Calculated properties

When hexagonal cadmium(II) sulfide is calculated with DFT (PBE) (remark: without LO-TO splitting), the top optical phonon is 281 cm⁻¹. In experiments on CdS (F-43m), the highest zone-centre phonon is 246 cm⁻¹ (film, 4.1 nm, 100 K, in situ resonant Raman).

We ran DFT (PBEsol) on SnRbCsF6 in P3m1 and found that its computed band gap is 5.46 eV.

We ran PET-OMat-S (machine-learned potential) on CrWSb2Cl2 in P-6m2 (remark: doubtful: it includes the strain energy of another functional's geometry) and found that its energy of formation is -0.18 eV per atom.

We ran PET-OMat-S (machine-learned potential) on Zr4CN3 in R-3m (ε_biax = -1.2% in the (0001) plane) and found that its energy relative to the unstrained cell is 4.793 meV/atom and its mean in-plane stress, positive in tension is -5.228 GPa.

We ran PBEsol+D3(BJ) on Li4H4SeSO10 in P1 (uniaxially strained by +0.5% along [100]) and found that its computed band gap is 4.25 eV.

We ran DFT (PBEsol) on Zn2SnGeO6 in R3 (+3% uniaxial strain along [0001]) and found that its mean transverse strain is -0.717 %.

We ran DFT (PBEsol) on Sr2ZnN2 in I4/mmm (+2% biaxial strain in the (100) plane, other dimensions held) (remark: doubtful) and found that its mean electronic relative permittivity is 6.387 and its long-wavelength refractive index (mean over directions) is 2.527.

When Mg3Se2S in Cmc21 (ε_biax = +0.5% in the (010) plane) is calculated with PBE+D3(BJ), the mean electron mass is 0.20 electron masses.

We ran DFT-LDA on Ag2ScBaSb4 in P4mm and found that its density of states within about 0.2 eV of the Fermi level is 0.546 states/eV per atom.

When TaSi7C8 in P3m1 is calculated with PET-OMat-S (machine-learned potential), the bulk modulus is 204 GPa.

When SnZrS2Se2 in P-3m1 is calculated with PBE+D3(BJ), the mean electron mass is 0.46 electron masses.

We ran DFT (PBE) on Ga3AlSc2N6 in Cm and found that its shortest distance from N to its first shell of neighbours is 1.964 Å and its longest distance from N to its first shell of neighbours is 2.222 Å.

When MgCd2ZnO4 in Pm (+3.6% shear strain between [100] and [010]) is calculated with DFT (r2SCAN), the energy relative to the unstrained cell is 1.590 meV/atom and the shear stress is 1.010 GPa.

When WHfO4 in Cmmm (uniaxially strained by -3% along [001]) is calculated with DFT-LDA, the density of states within about 0.2 eV of the Fermi level is 0.645 states/eV per atom.

When Ga5AlN5P in P3m1 (at 16 GPa) is calculated with PBEsol+D3(BJ), the computed band gap is 0.00 eV.

We ran DFT (PBE) on VAg4O4 in I-4 (remark: doubtful) and found that its density of states within about 0.2 eV of the Fermi level is 0.208 states/eV per atom.

We ran DFT (PBEsol) on Mg3Zn5S4Se4 in Pm and found that its hole mass (harmonic mean over directions) is 0.389 m_e.

We ran DFT (PBEsol) on VW3O8 in C2/m and found that its density is 9.466 g/cm³, its mean distance to the nearest neighbour is 1.955 Å, its lattice constant a is 9.734 Å, its lattice constant b is 5.406 Å, its lattice constant c is 4.870 Å and its β of the conventional cell is 90.55 °.

When Fe3Ni2Pt in P3m1 is calculated with EAM (force field), the bulk modulus is 192 GPa.

When BiBeLi in P63/mmc is calculated with PBEsol+D3, the mean electron mass is 0.28 electron masses.

We ran DFT (r2SCAN) on CoMn in Pm-3m and found that its bulk modulus is 202 GPa.

We ran PW91 on 2H-aluminium nitride and found that its volume is 10.7 Å³ per atom. In the lab, it shows a volume of 10.43 Å³/atom (diffraction).

When AuTh in Cmcm (ε_biax = +3% in the (001) plane, all other strains zero) is calculated with DFT (PBEsol), the density of states within about 0.2 eV of the Fermi level is 1.132 states/eV per atom, the mean Fermi velocity is 3.150 10⁵ m/s, the energy relative to the unstrained cell is 28.77 meV/atom and the mean in-plane stress, positive in tension is 5.750 GPa.

We ran DFT (PBEsol) on PdPt2Co3 in P4/mmm (uniaxially strained by -0.8% along [110]) and found that its density of states within about 0.2 eV of the Fermi level is 1.128 states/eV per atom, its spin polarisation near the Fermi level is -67.72 %, its largest spin moment on one atom is 1.847 μB and its uniaxial stress, positive in tension is -1.680 GPa.